DFT results

| Formula | Symmetry | System | Method | Result | experiment |
|---|---|---|---|---|---|
| As1 Ga2 N1 | P-4m2, no. 115 | - | PBEsol | lattice parameter along the a axis 3.591 angstrom; unit cell dimension c 5.090 angstrom; mass density 5.779 g/cm3; mean nearest-neighbour distance 2.133 angstrom; mean interatomic distance between gallium and its 2 nearest neighbouring atoms 2.055 angstrom | - |
| Al1 As3 Ga2 | Cm, no. 8 | under -1% of biaxial strain in the (001) plane | PBEsol | lattice parameter along the a axis 6.992 angstrom; length of lattice vector b 11.91 angstrom; unit cell dimension c 3.973 angstrom | - |
| fcc Ni | - | - | PBE | lattice parameter along the a axis 3.520 angstrom; mass density 8.941 g/cm3; mean nearest-neighbour distance 2.489 angstrom; minimum interatomic distance 2.489 angstrom | a = 3.524 Å (face-centered cubic, 300 K), density 8.91 g/cm³ (300 K, bulk) |
| Mg2 O3 Zn1 | P-3m1, no. 164 | S substitutional on O (next to 6 Mg), 1 in 27 | PBE | lattice parameter along the a axis 3.064 angstrom; unit cell dimension c 7.462 angstrom; average bond length at the dopant site (6 nearest neighbors) 2.327 angstrom; relative change in mean atomic volume 3.159 % | - |
| InCu3O2 | R-3m | - | PBE | lattice parameter along the a axis 5.934 angstrom; unit cell dimension c 9.818 angstrom | - |
| Cu1 Ga1 Se1 Te1 | I2_12_12_1, no. 24 | P substitutional on Se, 1 in 8 | LDA | lattice parameter along the a axis 5.671 angstrom; length of lattice vector b 5.690 angstrom; unit cell dimension c 11.44 angstrom; average bond length at the dopant site (4 nearest neighbors) 2.258 angstrom; relative change in mean atomic volume -1.017 % | - |
| Cd1 S1 | I4/mmm, no. 139 | Al substitutional on Cd, under +3% of biaxial strain in the (001) plane, 1 in 16 | PBEsol | lattice parameter along the a axis 3.937 angstrom; unit cell dimension c 5.254 angstrom; average bond length at the dopant site (6 nearest neighbors) 2.507 angstrom; relative change in mean atomic volume -0.690 % | - |
| ordered Sn0.25Si0.25Ge0.5 | P3m1, no. 156 | - | PBEsol | lattice parameter along the a axis 4.117 angstrom; unit cell dimension c 6.793 angstrom; mass density 4.864 g/cm3; mean nearest-neighbour distance 2.475 angstrom; smallest separation between two non-hydrogen atoms 2.422 angstrom | - |
| TaNbC2 | P-6m2 | - | PBE | lattice parameter along the a axis 3.710 angstrom; unit cell dimension c 4.431 angstrom; mass density 9.366 g/cm3; mean nearest-neighbour distance 2.142 angstrom; mean interatomic distance between carbon and its 5 nearest neighbouring atoms 2.171 angstrom | - |
| HgCdSeTe | R3m | - | PBE | lattice parameter along the a axis 4.544 angstrom; unit cell dimension c 22.24 angstrom; mass density 6.509 g/cm3; mean nearest-neighbour distance 2.749 angstrom; minimum interatomic distance 2.715 angstrom | - |
| ordered In0.5Al0.5N | P3m1, no. 156 | - | r2SCAN | lattice parameter along the a axis 3.314 angstrom; unit cell dimension c 16.33 angstrom | - |
| C1 Ge1 Si2 | P3m1, no. 156 | - | PBE | lattice parameter along the a axis 3.480 angstrom; unit cell dimension c 17.85 angstrom | - |
| Mo1 S4 V1 | P-6m2, no. 187 | Al substitutional on vanadium, 1 in 4 | r2SCAN+D3(BJ) | lattice parameter along the a axis 3.194 angstrom; unit cell dimension c 12.06 angstrom; average bond length at the dopant site (6 nearest neighbors) 2.395 angstrom; relative change in mean atomic volume 0.660 % | - |
| GaAlAsSb | P3m1 | Te substituting for Sb, under -2% of biaxial strain in the (0001) plane (on the ordered crystal's own axes), 1 in 9 | LDA | lattice parameter along the a axis 4.034 angstrom; unit cell dimension c 6.923 angstrom; average bond length at the dopant site (4 nearest neighbors) 2.650 angstrom; relative change in mean atomic volume 0.663 % | - |
| WMo3Te8 | Pmm2 | - | rVV10 | lattice parameter along the a axis 3.599 angstrom; length of lattice vector b 14.23 angstrom; unit cell dimension c 6.234 angstrom | - |
| Hf1 O8 Sn3 | P2/m, no. 10 | Bi substitutional on Sn (site 2 of 2), 1 in 6 | PBEsol | lattice parameter along the a axis 4.830 angstrom; length of lattice vector b 3.242 angstrom; unit cell dimension c 9.682 angstrom; average bond length at the dopant site (6 nearest neighbors) 2.200 angstrom; relative change in mean atomic volume 3.056 % | - |
| ZrSeF2 | P4/mmm | Ti substituting for Zr, 1 in 8 | PBE | lattice parameter along the a axis 4.173 angstrom; unit cell dimension c 5.120 angstrom; average bond length at the dopant site (4 nearest neighbors) 2.014 angstrom; relative change in mean atomic volume -2.015 % | - |
| ordered Sc0.5In0.5N | R-3m, no. 166 | Mg substitutional on In, under -2% of biaxial strain in the (0001) plane ({111} on the underlying cubic axes), 1 in 7 | PBEsol | lattice parameter along the a axis 3.187 angstrom; unit cell dimension c 15.68 angstrom; average bond length at the dopant site (6 nearest neighbors) 2.276 angstrom; relative change in mean atomic volume -0.442 % | - |
| Sb4Se3Te3 | C2/m | - | PBE | lattice parameter along the a axis 20.97 angstrom; length of lattice vector b 4.200 angstrom; unit cell dimension c 7.279 angstrom; mass density 5.764 g/cm3; mean nearest-neighbour distance 2.914 angstrom; β angle of the conventional unit cell 95.96 deg | - |
| Ge5SiN8 | I-4 | - | PBEsol | lattice parameter along the a axis 6.773 angstrom; unit cell dimension c 6.715 angstrom | - |
| In6 P1 Sb5 | P-3m1, no. 164 | Sn substitutional on Sb (site 2 of 3), 6.67% Sn | r2SCAN | lattice parameter along the a axis 4.153 angstrom; unit cell dimension c 21.66 angstrom; average bond length at the dopant site (6 nearest neighbors) 3.068 angstrom; relative change in mean atomic volume -0.015 % | - |
| TiSSe | P-6m2 | Br substituting for Se, 1 in 8 | PBE+D3(BJ) | lattice parameter along the a axis 3.372 angstrom; unit cell dimension c 12.03 angstrom; average bond length at the dopant site (3 nearest neighbors) 2.631 angstrom; relative change in mean atomic volume 0.456 % | - |
| B1 Ba1 F2 In1 O3 | P-62c, no. 190 | - | PBEsol | lattice parameter along the a axis 5.005 angstrom; unit cell dimension c 9.677 angstrom | - |
| C15 HfZn2 | Fd-3m | - | r2SCAN | lattice parameter along the a axis 7.282 angstrom | a = 7.32 Å (experimental value quoted from Drašner and Blažina) |